Calculated properties

* dhcp Pd: GFN1-xTB (tight binding) (remark: without LO-TO splitting) highest phonon wavenumber at q = 0 (without LO–TO splitting) 188 cm⁻¹
* tetragonal KAlF₄ (space group I4̄m2), shear strain of +1.5% between the [100] and [001] directions: PET-OMAD-S (machine-learned potential) strain energy 0.077 meV atom⁻¹, σ_shear 0.112 GPa
* hexagonal CoAg (space group P6̄m2): LDA (remark: doubtful: it includes the strain energy of another functional's geometry) formation enthalpy 0.52 eV/atom
* cubic InAg₃Li₄S₄ (space group P4̄3m): GGA-PBEsol mean atomic volume 19.0 Å^3/atom
* Fe2Co2PtNi3 (space group P4mm), -2% uniaxial strain along [001]: GGA-PBE net magnetic moment μ 1.40 μB per atom
* tetragonal LaScO₃ (space group I4/mcm): PW91 formation enthalpy -3.71 eV/atom
* tetragonal La₂CoO₄ (space group I4/mmm), +2% [100] uniaxial strain: PET-OMat-S (machine-learned potential) mean atomic volume 13.9 Å^3/atom; vs expt.: unstrained La2CoO4 (Cmce): volume = 13.50 Å³/atom (diffraction)
* TiSiO4 (space group Cmmm): GGA-PBEsol conduction-band effective mass 0.82 m₀